Computed values

With OFR2, we obtain for TiNbAl4 (F-43m) an average volume per atom of 16 Å3/atom. Calculations on the Nb-Pt compound Nb4Pt (Fmmm, orthorhombic) with GGA-PBEsol yield an average volume per atom of 17 Å3/atom. With r2SCAN meta-GGA, we obtain for WLuMgCaO6 (Cm, monoclinic) an average volume per atom of 12 Å3/atom. Calculations on BiAgOTe (Cmme, orthorhombic) (at 1.5 GPa) with HSE06 hybrid DFT yield an average volume per atom of 21 Å3/atom. With r2SCAN meta-GGA, we obtain for the V-In compound V3In (Pm-3n, cubic) an average volume per atom of 15 Å3/atom. Calculations on Sr3AuN (Pm-3m) with optB88-vdW yield an average volume per atom of 27 Å3/atom. Calculations on SnHgAg2S3Se (Cm, monoclinic) with r2SCAN meta-GGA yield an average volume per atom of 25 Å3/atom. With CHGNet 0.3.0 (machine-learned potential), we obtain for Al2InBN4 (P-42m, tetragonal) (biaxial ε∥ = +3%, (001) plane) an average volume per atom of 11 Å3/atom. Experiment gives BaAu2Sn2 (P4/nmm) a volume of 25.76 Å³/atom (273 K, diffraction). Calculations on BaAu2Sn2 (P21/m) with PET-OMat-S (machine-learned potential) yield an average volume per atom of 27 Å3/atom. With GGA-PBEsol, we obtain for ordered Al0.5In0.25Ga0.25N (Amm2, orthorhombic) an average volume per atom of 12 Å3/atom. With MACE-MPA-0 (machine-learned potential), we obtain for the Ti-Au compound TiAu3 (Pm-3m, cubic) an average volume per atom of 18 Å3/atom. Calculations on ordered IrIn0.5Ga0.5 (P4/mmm, tetragonal) with HSE06 hybrid DFT yield an average volume per atom of 15 Å3/atom. In the lab, KCuSe (P63/mmc) shows a volume of 24.06 Å³/atom (diffraction). With AM05, we obtain for KCuSe (potassium copper selenide) (Cmcm, orthorhombic) an average volume per atom of 35 Å3/atom. With TPSS, we obtain for GaAlNP (R3m) (at 4 GPa) an average volume per atom of 15 Å3/atom. Calculations on Ga6As5Sb (P-4m2, tetragonal) with r2SCAN meta-GGA yield an average volume per atom of 24 Å3/atom. Calculations on the Ba-Ag-Sn compound BaAg2Sn (R-3m, rhombohedral) with SevenNet-0 (machine-learned potential) yield an average volume per atom of 29 Å3/atom. With PET-OMat-S (machine-learned potential), we obtain for LaGaSe2 (Pmc21) an average volume per atom of 25 Å3/atom. With HSE06 hybrid DFT, we obtain for Fe4Y4BC3 (I4mm, tetragonal) an average volume per atom of 15 Å3/atom. Calculations on Ta2W3N5 (P-6m2) with r2SCAN meta-GGA yield an average volume per atom of 10 Å3/atom. Calculations on WLaMgCaO6 (Cm, monoclinic) with GGA-PBEsol yield an average volume per atom of 13 Å3/atom. As measured, NaAsSe2 (Pc) has a volume of 25.47 Å³/atom (100 K, diffraction). Calculations on NaAsSe2 (R-3m, rhombohedral) with DFT-LDA yield an average volume per atom of 22 Å3/atom. Calculations on TaSnSe2 (tantalum tin selenide) (P-6m2, hexagonal) with r2SCAN meta-GGA yield an average volume per atom of 24 Å3/atom. With vdW-DF3-opt2, we obtain for Nb3C2 (P-3m1) an average volume per atom of 13 Å3/atom. With DFT-LDA, we obtain for the Rh-Cu-Al compound RhCu2Al4 (Cmmm, orthorhombic) an average volume per atom of 14 Å3/atom. Calculations on ZnIn2TiO6 (zinc indium titanium oxide) (R3, rhombohedral) with SevenNet-l3i5 (machine-learned potential) yield an average volume per atom of 12 Å3/atom. With r²SCAN+D3(BJ), we obtain for BaLaScHfO6 (R3) an average volume per atom of 15 Å3/atom. With PET-OMAD-S (machine-learned potential), we obtain for SrCa2CuN (strontium calcium copper nitride) (P4/mmm, tetragonal) an average volume per atom of 23 Å3/atom. Calculations on CsLiMnTe2 (I-4m2) (-0.8% biaxial strain in the (001) plane) with SevenNet-0 (machine-learned potential) (remark: not the ground state) yield an average volume per atom of 34 Å3/atom. Calculations on ordered In0.2Ga0.8Bi (I-4m2, tetragonal) with r²SCAN+SOC yield an average volume per atom of 34 Å3/atom. With PET-OMat-S (machine-learned potential), we obtain for Ti3Ta2CN4 (P-6m2, hexagonal) an average volume per atom of 10 Å3/atom. With GGA-PBEsol, we obtain for GaInCdSe2Te2 (C2, monoclinic) an average volume per atom of 30 Å3/atom. Calculations on Zr3TiS8 (R-3m) with rVV10 yield an average volume per atom of 23 Å3/atom.